DFT results

formula  symmetry  theory  volume [Å³ per atom]  expt.
MgFeO2  Amm2  r²SCAN+U  11.5  -
RhCu7Al6  R3m  r2SCAN  12.7  -
Ta4Al4NdSr7O24  P-43m  r2SCAN  11.8  -
metallic silver  Im-3m  r²SCAN+rVV10  17.1  Ag (Fm-3m): volume 17.06 Å³/atom (diffraction)
ScK2SbSe4  R-3m  r²SCAN+rVV10  27.2  -
nickel(II) pyrovanadate  P21/c  r²SCAN+U  11.4  volume 11.33 Å³/atom (diffraction)
intermetallic Ta9Zn  Cmmm  r2SCAN  17.7  -
Nb6AsS7  P-6  r2SCAN  19.9  -
zirconium oxide Zr2O  I41/amd  r2SCAN  15.9  -
yttrium hafnium nitride YHfN2  I41/amd  r2SCAN  12.9  -
Zr3C2Cl2  R-3m  r2SCAN  17.3  -
Be2GeO4  P-1  r2SCAN  9.5  -